Simulation summary

AM05 gives As1 K1 Li1 Rb1 [F-43m] a volume per atom of 32.8 A^3/atom.

HSE06 predicts that Ga1 Si3 Y4 [Cm] has a formation energy per atom of -0.91 eV atom⁻¹.

PET-OMAD-S (machine-learned potential) gives ordered Mg$_{0.5}$Cd$_{0.5}$Se$_{0.75}$S$_{0.25}$ [Imm2] a formation energy per atom of -0.88 eV atom⁻¹.

In experiments on unstrained YN (Fm-3m), the smallest direct gap is 1.45 eV (powder, optical absorption edge). HISS predicts that B1 YN (-3% axial strain in the [001] direction) has a computed smallest direct gap of 1.984 eV, a strain-induced change in total energy of 14.32 meV/atom and a uniaxial stress σ (positive in tension) of -11.12 GPa.